ZrCl4 on rutile-phase SnO2(110) bearing 4.7 singly coordinated OH and 4.7 bridging OH per nm², adsorbed as the whole molecule, 0.78 per square nanometre | ωB97M-V//r2SCAN+rVV10 (remark: not checked against measurements; depends on the slab's thickness) | adsorption energy (negative if bound) -2.10 eV
gaseous SiF3(OMe), name: trifluoro(methoxy)silane | ωB97M-V//ωB97X-D3(BJ) | energy change of the cation on relaxation from the neutral geometry -0.84 eV
N on the clean (001) surface of monoclinic HfO2, 0.95/nm² coverage | ωB97M-V//r2SCAN+rVV10 (remark: not checked against measurements; the surface is metastable, as it has a lower form; a bond of the surface opens) | adsorption energy (negative if bound) -2.42 eV | E(adsorbate/surface) − E(surface) − ½E(N2) 2.59 eV
hydrogenated amorphous silicon nitride (SiN:H) with 20% H (modelled as Si44N62H26), reaction Si-N + H2O → Si-OH + H-N of one molecule with one Si-N bond, at the bond with the lowest transition state found | r2SCAN+rVV10 (remark: barely checked against measurements; the glass is a bond-switching model; probably about 0.2 eV too low, to judge by coupled cluster on molecules) | E_act with respect to the molecule's most favorable state next to the bond 0.65 eV
isolated slab with 8 metal-atom layers built from bulk ferroelectric Pca21 ZrO2 in the (001) orientation, c as polar axis, both surfaces F-substituted, each with 2 × (2 F for one O) per 27 Å², P+ and P− faces as cut | r2SCAN+rVV10 (remark: not checked against measurements; the film left that phase as it relaxed, and what it became depends on the search) | surface excess stress per side of the slab, parallel to the 5.06 Å cell axis (negative if compressive) -7.26 N/m | excess stress per surface transverse to the 5.06 Å cell edge (positive values tensile) -7.80 N/m | absolute excess shear stress per surface along the 5.06 Å lattice vector 0.03 N/m
B1 TaC | rev-vdW-DF2 | volume per atom 11.1 Å^3/atom [measured: volume = 11.04 Å³/atom (diffraction)]
a-InGaZnO4 at a low density of 5.24 g/cm³, Zn atom (bonded to 5 O; 2.51 Å from the defect) at interstitial H (charge -1; as a hydroxyl; nearest metals Zn at 2.5 Å, Ga at 2.5 Å, In at 2.6 Å, In at 2.7 Å and Zn at 3.0 Å) | DFT (r2SCAN) (remark: such values missed their lab check; a learned potential made the glass; metals trap two of the electrons, and in HSE06 such forms are almost never as stable as charge +1; includes a lasting rearrangement of the glass) | zinc-67 quadrupolar coupling C_Q 21.4 MHz | quadrupolar asymmetry 0.10
wurtzite-structure AlN with 16.7% of its cation sites occupied by In, (0001) film, 0% biaxial strain, one Al40In8N48 SQS | DFT (r2SCAN) (remark: the same calculation in r2SCAN+rVV10 missed its lab check) | high-frequency relative permittivity ε∞ perpendicular to c 4.57 | high-frequency relative permittivity ε∞ along c 4.77
unsupported (-111) nanosheet comprising 5 cationic layers of m-Hf0.5Zr0.5O2 (P21/c), Hf and Zr planes interleaved one by one, 1×2 periodic cell, both faces bare | r2SCAN+rVV10 (remark: not checked against measurements; the k-mesh can miss a band edge) | VBM depth below the mean vacuum level of the two faces 6.83 eV | χ (mean of both faces) 2.85 eV | computed VBM–CBM gap (counting any surface states) 3.98 eV
Σ5 (210)[001] symmetric tilt grain boundary in CsCl-type RuAl | RPBE (remark: not checked against measurements) | grain boundary energy 1.104 J/m2
a-InGaO (In:Ga = 1:1), In atom (with a share of the trapped electrons; neighbours O at 2.14, 2.20, 2.31, 2.52 and 2.54 Å; nearest metal In at 3.04 Å; 2.67 Å from the defect) at interstitial H (charge -1; as a hydroxyl; nearest metals In at 2.4 Å, Ga at 2.5 Å, In at 2.5 Å, In at 2.7 Å and Ga at 3.0 Å) | LAK on r2SCAN geometries (remark: such values missed their lab check, which had only other elements; a learned potential made the glass; metals trap two of the electrons, and in HSE06 such forms are almost never as stable as charge +1; includes a lasting rearrangement of the glass; the sign means little, as η is near 1) | ¹¹⁵In NQCC (C_Q) -303 MHz | quadrupolar asymmetry 0.94
Cd substituting for Sn in free-standing monolayer 1T-SnS2 | rev-vdW-DF2 (remark: a lower bound, as the guest's own compounds aren't counted; not checked against measurements) | defect formation energy in the neutral charge state, Sn-rich limit, hcp Cd reference 1.77 eV | defect formation energy in the neutral charge state, S-rich limit, hcp Cd reference 0.66 eV
O-terminated TiN(111) (1 ML of O on the sites of the next N layer, with H on one third of the O atoms), O atom (bonded to C and Hf; accepting an H bond from O; one of 4 alike) of intact adsorbed Hf(OMe)4, adsorption density 1.08 nm⁻² | r2SCAN on r2SCAN+rVV10 geometries (remark: an idealized termination; the hole is probably overscreened in this small cell) | O Bader charge (core-hole state, incl. hole charge) -0.71 e | Bader electrons gained by the adsorbate upon core-hole creation (overestimates the charge transfer) 0.39
4H-SiC(0001) with 1 ML of H atop the surface Si atoms, band of the bend of SiH bonded to three C (24 modes per cell), 1.0 nm² supercell | rev-vdW-DF2 | mean harmonic wavenumber weighted by IR intensity 740 1/cm
the gas-phase dissociative ionization e⁻ + n-C6H14 → CH3CHCH2CH2CH2CH3 + H⁺ + 2 e⁻, parent molecule: hexane | B2GP-PLYP-D3(BJ)//ωB97X-D3(BJ) (remark: this method's mean absolute error is over its lab check's limit) | 0 K thermochemical limit for the reaction 17.66 eV
single Ru_Si defect 3.1 Å beneath the Si-terminated PtSi(011) surface, lattice parameters b < a < c | r2SCAN+rVV10 on rescaled rev-vdW-DF2 geometries (remark: the same calculation in rev-vdW-DF2 missed its lab check on pure metals) | substitutional energy of Ru at the Si site (μ_Ru and μ_Si from the pure solids) 2.52 eV | E_segr from a like site at 5.1 Å depth to this site (negative if exothermic) -0.13 eV
clean Mo(110) surface, C atom (in C8H13Pt; bonded to 3 H and Pt) of the adsorbed product of the step Pt(MeCp)Me3 → Pt(MeCp)Me2* + Me*, adsorption density 0.89 nm⁻² | r2SCAN ΔSCF on r2SCAN+rVV10 geometries (remark: not checked against measurements; the product may have lower forms; a charge-transfer final state, so the main line may lie higher) | shift in carbon 1s binding energy from that of carbon bonded to 3 H and Pt in gaseous trimethyl(methylcyclopentadienyl)platinum(IV), after addition of the adsorbate-free surface's work function -1.25 eV | final-state (screening) part of the C 1s shift (relative to C bonded to 3 H and Pt in gaseous Pt(MeCp)Me3, after adding the adsorbate-free surface's work function) -2.08 eV
interstitial oxygen in amorphous indium gallium zinc oxide (In:Ga:Zn = 2:1:3), at a site where it rests at charge 0 as a peroxide ion, with O bonded to Zn at 1.95 Å, Zn at 2.13 Å, In at 2.24 Å, and O bonded to Zn at 2.02 Å, Ga at 2.16 Å, Zn at 2.47 Å | DD-PBE0 (remark: a learned potential made the glass; not checked against measurements, and a related check on crystals missed; a single hole may be bound too weakly; one site in one model; a lower form of another sort isn't counted) | (-/0) CTL below the CBM 0.24 eV | (-/0) CTL above the VBM 2.76 eV
clean W(100) surface, one impact of a neutral 15 eV He atom, incidence: normal, impact parameters: 0.70 Å (first-layer W) and 1.64 Å (W, 1.5 Å deep), slab temperature: 0 K, depth origin: topmost host atom, positive downward | r2SCAN molecular dynamics (remark: one trajectory, not a mean) | ΔE_pot at 92.4 fs 0.36 eV
amorphous In-Zn oxide (In:Zn = 1:3), Zn atom (neighbours O at 1.95, 1.97 and 2.07 Å; H at 1.71 Å; nearest metal Zn at 2.94 Å; 1.71 Å from the defect) at an O vacancy holding two H (charge 0; as two H on metals; the missing O was bonded to 3 In and 1 Zn; nearest metals In at 2.1 Å, Zn at 2.1 Å, In at 2.2 Å, In at 2.6 Å and Zn at 2.9 Å) | LAK ΔSCF on r2SCAN geometries (remark: not checked against measurements; a learned potential made the glass) | Zn 2p core-level binding energy shift relative to the Zn average in the defect-free film 0.08 eV
α-cristobalite SiO2(101) at a single-silanol coverage of 4.9 groups/nm², etch step (*O)3Si(CH3) + HF(g) + H2O(g) → (*O)2SiF(CH3) + *OH + H2O(g) (HF breaking the Si-O back bond, with H2O as the proton's relay), 1.63 nm² supercell | HSE06-D3(BJ)//r2SCAN+rVV10 (remark: r2SCAN+rVV10 missed its lab check on barriers; a better way to the gas may need less) | effective barrier (largest energy rise from an earlier to a later state along the pathway, including desorption) 1.98 eV
ionizing collision of an electron with a free PH2Cl molecule producing PH2 + Cl⁺ + 2e | CCSD(T)//ωB97X-D3(BJ) (remark: not checked against measurements) | 0 K thermochemical limit for the reaction 16.15 eV
BN [F-43m], vacancy of B next to a vacancy of N, in its lowest form at each charge | DD-r2SCAN (remark: not checked against measurements) | (-/0) CTL above the VBM 2.66 eV | pressure derivative of the (0/-1) level position above the valence-band maximum -29 meV/GPa | pressure coefficient of the (0/-1) transition level relative to the conduction band, as depth below the CBM 33 meV/GPa
gaseous NbF3 | PBE0-D3(BJ) (remark: a ground state's spin is unsure) | magnitude of the electric dipole moment, μ 1.10 D | ε_HOMO -6.22 eV | computed HOMO/LUMO gap, ΔE(H-L) 3.48 eV | zero-point vibrational energy (ZPVE) 13.9 kJ mol⁻¹ | standard molar entropy at 298 K 325 J/(mol K)
gas-phase OH⁺ formation via e⁻ + SiF2(OH) → SiF2 + OH⁺ + 2e⁻ | r2SCAN-D4//ωB97X-D3(BJ) (remark: not checked against measurements) | 0 K thermochemical limit for the reaction 16.63 eV
B2 BeCu | LAK (remark: not checked against measurements) | ballistic conductance per unit area across the (001) plane 1.14 ×10¹⁵ S/m² | ballistic conductance per unit area across the (110) plane 1.16 ×10¹⁵ S/m² | ballistic conductance per unit area across the (111) plane 1.22 ×10¹⁵ S/m² | direction-averaged specific Sharvin conductance 1.18 ×10¹⁵ S/m²
reaction Ni(CH2CHCH2)(Cp)* → Ni(Cp)* + CH2CHCH2* on Ni-terminated δ-Ni2Si(100) (axes b < a < c) | optB88-vdW//rev-vdW-DF2 (remark: the same calculation in rev-vdW-DF2 missed its lab check; the saddle is mainly another motion than the bond's breaking) | Ea from the adsorbed reactant 0.14 eV | ETS relative to the gas-phase reactant -2.96 eV
otherwise hydrogen-covered GaN(0001) surface, reaction NH2* + H* → NH3(g) (recombinative desorption) at two neighbouring top atoms (Sc-NH2 and Ga-H), fractional H surface coverage 0.75, slab supercell with 1.05 nm² surface area per side | ωB97M-V//r2SCAN+rVV10 (remark: not checked against measurements; the surface rearranged as it relaxed) | E_rxn to fully separated products 3.34 eV | reaction energy ΔE before by-product desorption, products adsorbed 1.72 eV | desorption energy of the volatile product 1.62 eV
surface species AlH2(pentane-2,4-dionato) on aluminum/cobalt-terminated CoAl(110), acac: acetylacetonate | rev-vdW-DF2 (remark: some starts fell apart, so it may be short-lived) | change in zero-point energy upon adsorption 0.01 eV | total net Bader charge summed over the adsorbate atoms 0.44 e | ΔΦ_ads at an area of 0.91 nm² per adsorbate -1.65 eV | highest adsorbate normal-mode frequency (harmonic approximation) 3118 1/cm
GaN, cobalt interstitial, charge +2, spin 3/2, about C3v symmetry, nucleus: Ga with 4 N at 1.93 to 2.00 Å, 4.03 Å from the atom with the most spin, mean of 3 alike | DD-PBE0 on HSE06 geometries (remark: the isotropic part lacks core polarization) | Fermi contact term for ⁶⁹Ga 24.5 MHz | b(⁶⁹Ga) (axial hf term, A∥ = a + 2b) 2.62 MHz
CHCHCHCHCHC adsorbed on Al-terminated γ-TiAl(110) | rev-vdW-DF2 | total net Bader charge summed over the adsorbate atoms -4.36 e | ΔΦ_ads at an area of 1.37 nm² per adsorbate -0.35 eV | highest adsorbate normal-mode frequency (harmonic approximation) 3026 1/cm
a-C:H with a hydrogen content of 36 at.% (simulation cell C96H54), one H2 molecule, at one supercell's bottleneck, with a closest H–H contact of 1.77 Å and its centre 1.69 Å from the nearest atom of the empty host | rev-vdW-DF2 on r2SCAN+rVV10 geometries (remark: the same calculation in r2SCAN+rVV10 missed its lab check on average over such films; the glass is a bond-switching model) | activation energy of permeability (peak of the lowest-barrier path across the glass, gas-phase reference) 0.67 eV | Ea for diffusion (highest transition state on the easiest route through the glass vs. the most stable site) 0.77 eV